| Compound | Space group | System | Method | Remark | Result | experimental value |
|---|---|---|---|---|---|---|
| ZnAg<sub>2</sub>GeS<sub>4</sub> | I-4, No. 82 | -0.75% biaxial strain in the (001) plane | DFT (LDA) | - | computed smallest direct gap 0.802 eV | unstrained ZnAg2GeS4 (tetragonal, I-42m): band gap = 2.5 eV |
| NiPdPtFe | Pmmm, No. 47 | at 8 GPa | EAM (force field) | - | volume 12.4 Å³/atom | - |
| ordered Mg<sub>0.8</sub>Zn<sub>0.2</sub>O | Immm, No. 71 | - | DFT (LDA) | - | elastic Debye temperature 828.7 K | - |
| ordered Sn<sub>0.25</sub>Si<sub>0.25</sub>Ge<sub>0.5</sub> | P3m1, No. 156 | at 1.5 GPa | rSCAN | - | density of states within about 0.2 eV of the Fermi level 0.051 states/eV per atom | - |
| CaMnFeBi2 | I-4m2 | - | PET-OMat-S (machine-learned potential) | - | bulk modulus 44 GPa | - |
| ordered Sc<sub>0.5</sub>Al<sub>0.5</sub>N | P3m1, No. 156 | - | SCAN | doubtful: it includes the strain energy of another functional's geometry | formation energy -1.67 eV/atom | - |
| Ta5VC6 | Pmmm | - | DFT (PBE) | - | density 13.01 g/cm³; mean distance to the nearest neighbour 2.203 Å; lattice constant a 3.137 Å; lattice constant b 4.447 Å; lattice constant c 9.406 Å; mean distance from the V site to its 6 nearest neighbours 2.193 Å | - |
| CoPtAl | F-43m | - | EAM (force field) | - | longitudinal speed of sound in a polycrystal 4.345 km/s; transverse speed of sound in a polycrystal 1.300 km/s; elastic Debye temperature 176.9 K | - |
| PdNiSi4 | R-3m | - | DFT (PBE) | - | elastic constant C33 168.9 GPa; elastic constant C44 22.92 GPa; Poisson's ratio (Hill average) 0.419; longitudinal speed of sound in a polycrystal 5.647 km/s; transverse speed of sound in a polycrystal 2.113 km/s; elastic Debye temperature 289.5 K | - |
| cubic PbCsBr<sub>3</sub> | Pm-3m, No. 221 | +1.5% biaxial strain in the (111) plane | PET-OMat-S (machine-learned potential) | without LO-TO splitting | highest zone-center phonon frequency 70 cm-1 | - |
| GaAl2P3 | Imm2 | - | DFT (PBEsol) | - | volume 20.4 Å³/atom | - |
| TaCr4C5 | R-3m | spins ferromagnetic | BLYP | - | density of states within about 0.2 eV of the Fermi level 1.057 states/eV per atom; largest spin moment on one atom 0.001 μB | - |
| CdZnO2 | P-4m2 | +1.5% uniaxial strain along [100], other dimensions held | CHGNet 0.3.0 (machine-learned potential) | - | energy relative to the unstrained cell 1.499 meV/atom; uniaxial stress, positive in tension 2.238 GPa | - |
| ordered In<sub>2</sub>S<sub>1.5</sub>Te<sub>1.5</sub> | - | sheet | DFT (PBE) | - | work function 5.31 eV | - |
| In<sub>10</sub>Rh<sub>2</sub>ZrCa | Pmmm, No. 47 | - | DFT (PBEsol) | - | computed band gap 0.00 eV | - |
| TlBr | - | sheet, +0.8% biaxial strain in its plane | DFT (PBE) | - | energy relative to the unstrained cell 0.505 meV/atom; mean in-plane stress, positive in tension 0.199 N/m | - |
| CuCo<sub>4</sub>Ta<sub>2</sub>Ti<sub>3</sub> | P4mm, No. 99 | - | MACE-MPA-0 (machine-learned potential) | doubtful: it relaxed to a cell whose proportions differ from the given one's by over 8% | formation energy -0.23 eV/atom | - |
| Rb<sub>3</sub>Cs<sub>3</sub>O<sub>2</sub>Br<sub>2</sub> | Fmmm, No. 69 | +3% biaxial strain in the (001) plane, other dimensions held | SevenNet-l3i5 (machine-learned potential) | - | energy relative to the unstrained cell 7.487 meV/atom; mean in-plane stress, positive in tension 0.974 GPa | - |
| W<sub>3</sub>CsO<sub>9</sub> | P6/mmm, No. 191 | +0.5% uniaxial strain along [0001] | DFT (PBEsol) | - | volume 14.1 Å³/atom | - |
| Ni<sub>3</sub>IrGe<sub>2</sub>Si<sub>2</sub> | Pm, No. 6 | +1% biaxial strain in the (001) plane | DFT (LDA) | - | volume 13.0 Å³/atom | - |
| rutile-type SiO<sub>2</sub> | - | - | BKS (force field) | - | energy relative to the P3121 structure -50.71 meV/atom | - |
| ellisite (Tl<sub>3</sub>AsS<sub>3</sub>) | - | at 4 GPa | DFT (r2SCAN) | - | volume 24.3 Å³/atom | Tl3AsS3 (R3m) at ambient pressure: volume = 26.41 Å³/atom (diffraction) |
| Mo<sub>2</sub>TiSe<sub>6</sub> | - | sheet | DFT (PBE) | - | density of states within about 0.2 eV of the Fermi level 0.292 states/eV per atom | - |
| ordered Bi<sub>2</sub>S<sub>1.5</sub>Te<sub>1.5</sub> | R3m, No. 160 | +2% uniaxial strain along [1-100] | PBE+D3(BJ) | - | lattice constant a 4.246 Å; lattice constant c 57.12 Å; density 7.437 g/cm³; mean distance to the nearest neighbour 2.955 Å; shortest distance from Te to its first shell of neighbours 3.021 Å; longest distance from Te to its first shell of neighbours 3.043 Å | - |
| Al<sub>3</sub>P<sub>2</sub>As | C222, No. 21 | +1.6% biaxial strain in the (001) plane | DFT (PBEsol) | - | lattice constant a 5.628 Å; lattice constant b 16.88 Å; lattice constant c 5.447 Å; density 2.796 g/cm³; mean distance to the nearest neighbour 2.399 Å; shortest distance from Al to its first shell of neighbours 2.386 Å | - |
| ZrSSe | P3m1, No. 156 | - | PET-OMAD-S+D3(BJ) (machine-learned potential) | - | volume 21.5 Å³/atom | - |
| CrBr2 | P42/mnm | - | rev-vdW-DF2 | - | lattice constant a 6.354 Å; lattice constant c 3.803 Å; density 4.582 g/cm³; mean distance to the nearest neighbour 2.576 Å | CrBr2 (monoclinic, C2/m): density = 4.36 g/cm³ |
| FeCoTe2 | Imm2 | - | DFT (r2SCAN) | - | net magnetic moment 0.85 μB/atom | - |
| SnC | P-6m2, No. 187 | - | DFT (LDA) | - | lowest optical phonon at the zone centre (negative if imaginary) -185.6 cm⁻¹ | - |
| Pb3ZnS4 | R-3m | - | DFT (PBE) | - | formation energy -0.48 eV/atom | - |
| LaYCr2O6 | R3 | at 7.5 GPa | DFT (PBEsol) | - | computed band gap 1.35 eV | - |
| rock-salt InN | - | - | DFT (PBE) | - | longitudinal speed of sound in a polycrystal 5.907 km/s; transverse speed of sound in a polycrystal 3.404 km/s; elastic Debye temperature 479.1 K | InN (P63mc): Debye temperature = 660 K (calorimetric, fit over narrow temperature range, heat capacity Debye fit) |